According to PBEsol, In2AlGaSe4 (space group C2, No. 5) has a density of 4.872 g/cm³, a mean distance to the nearest neighbour of 2.565 Å, a lattice constant a of 11.24 Å, a lattice constant b of 6.067 Å, a lattice constant c of 7.077 Å and a β of the conventional cell of 114.9 °.
According to r2SCAN, CsKH2 (space group R3m, No. 160) has a density of 2.687 g/cm³, a mean distance to the nearest neighbour of 2.939 Å, a lattice constant a of 4.138 Å, a lattice constant c of 21.75 Å and a mean distance from the Cs site to its 6 nearest neighbours of 3.115 Å.
At the r2SCAN level, AgLaO2 (space group P63/mmc) shows a density of 7.215 g/cm³, a mean distance to the nearest neighbour of 2.480 Å, a lattice constant a of 3.689 Å, a lattice constant c of 10.89 Å and a mean distance from the Ag site to its 6 nearest neighbours of 2.638 Å.
At the HSE06 level, Rb2NaInBr4 (space group P2/m, No. 10) shows a density of 3.490 g/cm³, a mean distance to the nearest neighbour of 3.248 Å, a lattice constant a of 8.146 Å, a lattice constant b of 4.723 Å, a lattice constant c of 8.229 Å and a β of the conventional cell of 109.2 °.
According to r2SCAN, CaAl2SiGeO8 (space group P3) has a density of 3.115 g/cm³, a mean distance to the nearest neighbour of 1.736 Å, a lattice constant a of 5.173 Å, a lattice constant c of 7.425 Å, a mean distance from Si to its 4 nearest neighbours of 1.633 Å and a mean distance from Ge to its 4 nearest neighbours of 1.740 Å.
According to r2SCAN, PdZn (space group P2_13, No. 198) has a density of 9.939 g/cm³, a mean distance to the nearest neighbour of 2.584 Å, a lattice constant a of 4.860 Å and a mean distance from the Zn site to its 7 nearest neighbours of 2.602 Å.
According to r2SCAN, BaSrCaWO6 (space group I-4) has a density of 6.266 g/cm³, a mean distance to the nearest neighbour of 2.117 Å, a lattice constant a of 5.846 Å, a lattice constant c of 8.451 Å, a mean distance from Ba to its 12 nearest neighbours of 2.966 Å and a mean distance from Sr to its 12 nearest neighbours of 2.957 Å.
At the r2SCAN level, Sr2Cd2SiGe (space group P4mm, No. 99) shows a density of 5.320 g/cm³, a mean distance to the nearest neighbour of 2.995 Å, a lattice constant a of 4.547 Å, a lattice constant c of 7.560 Å and a mean distance from the Cd site to its 4 nearest neighbours of 2.852 Å.
According to r2SCAN, fergusonite LuNbO4 (space group C2/c, No. 15) has a density of 7.745 g/cm³, a mean distance to the nearest neighbour of 1.945 Å, a lattice constant a of 7.014 Å, a lattice constant b of 10.83 Å, a lattice constant c of 5.054 Å and a β of the conventional cell of 132.2 °. Experimentally, it has a = 6.981, b = 10.827, c = 5.041 Å (single crystal, single-crystal X-ray diffraction, on the paper's own axes).
At the r2SCAN level, Ga5Sc3N8 (space group P3m1, No. 156) shows a density of 4.946 g/cm³, a mean distance to the nearest neighbour of 1.980 Å, a lattice constant a of 3.297 Å, a lattice constant c of 21.25 Å and a mean distance from the Sc site to its 4 nearest neighbours of 2.058 Å.
At the r2SCAN level, Ba3SrHf2SeS7 (space group P1, No. 1) shows a density of 4.449 g/cm³, a mean distance to the nearest neighbour of 2.596 Å, a lattice constant a of 6.796 Å, a lattice constant b of 6.853 Å, a lattice constant c of 9.869 Å and a mean distance from S to its nearest neighbour of 2.391 Å.
According to r2SCAN, CsK5Bi2 (space group P3m1, No. 156) has a density of 3.260 g/cm³, a mean distance to the nearest neighbour of 3.651 Å, a lattice constant a of 6.231 Å, a lattice constant c of 11.31 Å and a mean distance from the K site to its first shell of neighbours of 3.937 Å.